Simulation summary

Compound & Space group & System & Method & Result & expt. \\
\hline
monoclinic violet tungsten oxide & - & - & r2SCAN0 & net magnetization 0.01 μB/atom & - \\
PrPt & Pnma & - & r2SCAN+D3 & unit-cell edge length a 7.384 angstrom; lattice parameter b 4.583 angstrom; unit-cell parameter c 5.725 angstrom & - \\
P-phase sodium niobate & - & - & revPBE+D3 & ΔE$_f$ -2.45 eV/atom & formation enthalpy = -1325 kJ/mol (rhombic, 298 K) \\
rock salt thorium monocarbide & - & - & r2SCAN+rVV10 & binding energy per atom relative to free atoms 7.46 eV/atom & cohesive energy = 1435 kJ/mol (heats of formation) \\
CsCl-type LaMg & - & - & HSEsol & mean atomic volume 30.6 A^3/atom & volume = 31.29 Å³/atom (diffraction) \\
Rb$_2$Zn$_3$(SeO$_3$)$_4$ & P2$_1$/c & - & BEEF-vdW & ΔE$_f$ -1.23 eV/atom & - \\
1T-titanium diselenide & P$\bar{3}$m1 & - & DFT (PBEsol) & elastic stiffness constant C$_{33}$ 36.8 GPa; elastic stiffness constant C$_{44}$ 16.3 GPa; elastic stiffness constant C$_{66}$ 44.6 GPa & C33 = 39 GPa, C44 = 14.3 GPa, C66 = 39 GPa (trigonal, single crystal, inelastic neutron scattering) \\
B2 zirconium cobalt & Pm$\bar{3}$m & - & DFT (r2SCAN) & ΔE$_f$ -0.32 eV/atom & formation enthalpy = -71.6 kJ/mol, or -0.371 eV/atom (298 K, direct synthesis calorimetry) \\
ytterbium arsenide (YbAs) & Fm$\bar{3}$m & - & r2SCAN+D4 & ΔE$_f$ -1.42 eV/atom & formation enthalpy = -61.8 kcal/mol, or -1.34 eV/atom (NaCl structure) \\
wurtzite-stannite copper cadmium germanium sulfide & Pmn2$_1$ & on the r2SCAN structure & DD-RSH-CAM with spin-orbit coupling & calculated band gap 2.23 eV & band gap = 2.05 eV (orthorhombic wurtzite-like, quoted from earlier experiment) \\
Cs & Im-3m & - & r2SCAN+D3 & unit-cell edge length a 6.211 angstrom & a = 6.05 Å (bcc) \\
hcp cobalt & - & - & DFT (PBE) & mean atomic volume 10.9 A^3/atom & volume = 11.07 Å³/atom (diffraction) \\